Simulation summary

- orthorhombic RhVO4 (rhodium orthovanadate) (space group Imma): r2SCAN+U density 5.81 g/cm³, energy above competing phases 30 meV/atom, states at Fermi level 0.13 per eV per atom
- monoclinic Sc6Ti2O13 (space group Cm): r2SCAN shear modulus 63.7 GPa, Young's modulus 169 GPa
- rhombohedral CuBe3GaO5 (space group R3m): HSEsol formation energy -2.32 eV per atom
- monoclinic Hg3Ga2S2Cl4 (space group C2/m): HSEsol volume 26.6 Å³ per atom
- linzhiite (iron disilicide), double counting: fixed, bands: r2scan, kelvin: 600, wavelength: 5000: r2SCAN+DMFT at 600 K with a fixed double counting, paramagnetic, from the conductivity under 0.5 eV plasma energy of the conductivity under 0.5 eV by DMFT 3.01 eV
- monoclinic K3Pb5ThF17(1 2 0) surface (space group Pm): r2SCAN surface energy 0.38 J/m²
- hexagonal Re3Ru4Pt (space group P-6m2): r2SCAN density 17.07 g/cm³, energy above competing phases 8 meV/atom, cohesive energy 6.82 eV/atom, states at Fermi level 0.46 per eV per atom
- orthorhombic CuMgHg2GaTe5(0 5 1) surface (space group C2221): r2SCAN+rVV10 surface energy 0.40 J/m²
- hexagonal InTiS2 (space group P63/mmc): r2SCAN, from the Fermi surface mean plasma frequency 4.34 eV
- orthorhombic MgZrSb (space group Pnma): r2SCAN formation energy -0.39 eV per atom
- trigonal ZrGe2O6 (space group P-31m): DD-r2SCANH with spin-orbit coupling theoretical band gap 6.34 eV
- orthorhombic Sc2NbB5(0 1 0) surface (space group Cmcm): r2SCAN surface energy 0.82 J/m²
- orthorhombic LiInSb2 (space group Pca21): r2SCAN+rVV10 magnetic moment 0.00 μB per atom
- trigonal Y2SeI2 (space group P-3m1): r2SCAN+rVV10, from the optical spectrum plasma energy of the free electrons 2.04 eV
- trigonal KSc2Te3 (space group P-3m1): r2SCAN+rVV10 magnetic moment 0.00 μB per atom
- monoclinic Lu2HfS5 (space group C2/m), temperature: 300: Boltzmann equation in PET-MAD, on a structure that the potential relaxed and DFT didn't mean lattice thermal conductivity at 300 K by the Boltzmann equation in a learned potential 5.73 W/(m K), lattice thermal conductivity in its best direction at 300 K by the Boltzmann equation in a learned potential 8.77 W/(m K), lattice thermal conductivity in its worst direction at 300 K by the Boltzmann equation in a learned potential 2.37 W/(m K), ratio of the best direction's lattice thermal conductivity to the worst's at 300 K by the Boltzmann equation in a learned potential 3.71, mean lattice thermal conductivity with one isotope of each element at 300 K by the Boltzmann equation in a learned potential 5.75 W/(m K), mean width of the phonons, as a share of their frequency, at 300 K by the Boltzmann equation in a learned potential 2.00 %
- monoclinic ordered Hf0.5Ti0.5O2 (space group P2/c): r2SCAN bulk modulus 166 GPa; vs measured: Hf0.5Ti0.5O2 (columbite-type (alpha-PbO2), disordered cations, Pbcn): bulk modulus = 147 GPa (ceramic, 300 K, high-pressure x-ray diffraction)
- trigonal AlSb3(11-20) surface (space group P3m1): r2SCAN+rVV10 surface energy 0.55 J/m²
- CoCrO3 (space group R-3), temperature: 300: r2SCAN (remark: without scattering by spins) lattice thermal conductivity in its best direction at 300 K by the Boltzmann equation in r2SCAN 66.35 W/(m K), mean lattice thermal conductivity with one isotope of each element at 300 K by the Boltzmann equation in r2SCAN 60.01 W/(m K), lattice thermal conductivity along a at 300 K by the Boltzmann equation in r2SCAN 56.02 W/(m K), lattice thermal conductivity along b at 300 K by the Boltzmann equation in r2SCAN 56.02 W/(m K), lattice thermal conductivity along c at 300 K by the Boltzmann equation in r2SCAN 66.35 W/(m K)
- Au2InGaTe4 (space group Pccm), (132) surface: r2SCAN surface energy 0.30 J/m²
- trigonal CuScGa2O2N2 (space group P-3m1), temperature: 300: Boltzmann equation in PET-MAD, on a structure that the potential relaxed and DFT didn't share of the lattice thermal conductivity that is tunnelling between modes at 300 K by the Boltzmann equation in a learned potential 0.74 %, share of the heat-carrying phonons' scattering that is by four-phonon collisions at 300 K by the Boltzmann equation in a learned potential 4.2 %, free path beyond which half of the heat is carried at 300 K by the Boltzmann equation in a learned potential 166.3 nm, lattice thermal conductivity along a at 300 K by the Boltzmann equation in a learned potential 42.16 W/(m K), lattice thermal conductivity along b at 300 K by the Boltzmann equation in a learned potential 42.16 W/(m K), lattice thermal conductivity along c at 300 K by the Boltzmann equation in a learned potential 28.18 W/(m K)
- orthorhombic ordered W0.5Mo0.5(0 1 0) surface (space group Cmmm): r2SCAN work function 4.70 eV
- LiGa2Al3O8 (space group P4332): r2SCAN bulk modulus 207 GPa
- tetragonal Li2La2Y4Ga (space group I4/mmm): r2SCAN (remark: the magnetic order is undecided) magnetic moment 0.00 μB per atom
- hexagonal CuCo2AuO4 (space group P-6m2), temperature: 300: Boltzmann equation in r2SCAN+U mean lattice thermal conductivity in r2SCAN+U at 300 K 65.5 W/(m K), lattice thermal conductivity in its worst direction at 300 K by the Boltzmann equation in r2SCAN+U 34.84 W/(m K), ratio of the best direction's lattice thermal conductivity to the worst's at 300 K by the Boltzmann equation in r2SCAN+U 2.32, mean width of the phonons, as a share of their frequency, at 300 K by the Boltzmann equation in r2SCAN+U 1.12 %, share of the lattice thermal conductivity that is tunnelling between modes at 300 K by the Boltzmann equation in r2SCAN+U 0.12 %
- orthorhombic perovskite calcium hafnium sulfide: r2SCAN+rVV10 bulk modulus 80 GPa
- trigonal CaV2W4S12 (space group P-31m): HSE06 theoretical least direct gap 1.26 eV, theoretical band gap with spin-orbit coupling 1.24 eV
- monoclinic TiVO4 (space group C2/m), temperature: 300: Boltzmann equation in PET-OMat, on a structure that the potential relaxed and DFT didn't share of the lattice thermal conductivity that is tunnelling between modes at 300 K by the Boltzmann equation in a learned potential 14.89 %, share of the heat-carrying phonons' scattering that is by four-phonon collisions at 300 K by the Boltzmann equation in a learned potential 10.1 %, free path beyond which half of the heat is carried at 300 K by the Boltzmann equation in a learned potential 20.3 nm, lattice thermal conductivity along a at 300 K by the Boltzmann equation in a learned potential 2.81 W/(m K), lattice thermal conductivity along b at 300 K by the Boltzmann equation in a learned potential 6.56 W/(m K), lattice thermal conductivity along c at 300 K by the Boltzmann equation in a learned potential 2.60 W/(m K)
- orthorhombic ordered Mg0.5Cd2.5As2 (space group Pbca): r2SCAN+rVV10 formation energy -0.24 eV per atom
- tetragonal LaIn14As (space group P4/mmm): r2SCAN+rVV10, from the optical spectrum plasma energy of the free electrons 7.11 eV
- rhombohedral SrSn2As2 (space group R-3m): HSE06, intrinsic part, bands filled at 300 K spin Hall conductivity in HSE06 9 ħ/e S/cm, spin Hall conductivity in HSE06 with the spin along its own flow 13 ħ/e S/cm
- CaCoTi2O6 (space group P42/nmc): r2SCAN+U (remark: without LO-TO splitting) highest zone-center phonon 780 cm⁻¹